Calculated properties

## Ag8SF6 in R-3
PBEsol results
remark: without LO-TO splitting
highest optical phonon frequency at Γ: 368 1/cm

## GaSbSSe3 in P1
HSE06 results
remark: without LO-TO splitting
highest optical phonon frequency at Γ: 362 1/cm

## tetradymite-type Sb2SeTe2 in R-3m, +6.75% shear strain between [1-100] and [0001]
r²SCAN+D3(BJ) results
remark: without LO-TO splitting
highest optical phonon frequency at Γ: 185 1/cm
measured: unstrained Sb2SeTe2 (rhombohedral tetradymite-type, R-3m): highest zone-centre phonon 168 cm⁻¹ (300 K, polarised micro-Raman)

## Zr3CoZn2 in P4/mmm
HSEsol results
remark: not the ground state; doubtful; without LO-TO splitting
highest optical phonon frequency at Γ: 230 1/cm

## Ca2V2O7 in C2/m
PBEsol results
remark: without LO-TO splitting
highest optical phonon frequency at Γ: 921 1/cm

## N3Cl in Cmc2_1
r²SCAN+D3(BJ) results
remark: without LO-TO splitting
highest optical phonon frequency at Γ: 2177 1/cm

## In4GaP5 in I-4, uniaxially strained by -1.5% along [100]
HSE06 results
remark: without LO-TO splitting
highest optical phonon frequency at Γ: 360 1/cm

## MgHf2In in Fm-3m
PBEsol results
remark: without LO-TO splitting
highest optical phonon frequency at Γ: 253 1/cm

## CuAgCoBr4 in I-4
SOGGA results
remark: without LO-TO splitting
highest optical phonon frequency at Γ: 244 1/cm

## ZrRuFeGe in F-43m
SevenNet-0 (machine-learned potential) results
remark: without LO-TO splitting
highest optical phonon frequency at Γ: 187 1/cm

## YRuIr in Imma, +3% isotropic strain within the (001) plane
r2SCAN results
remark: without LO-TO splitting
highest optical phonon frequency at Γ: 221 1/cm

## HfZr2Au in P4/mmm
PBEsol results
remark: without LO-TO splitting
highest optical phonon frequency at Γ: 175 1/cm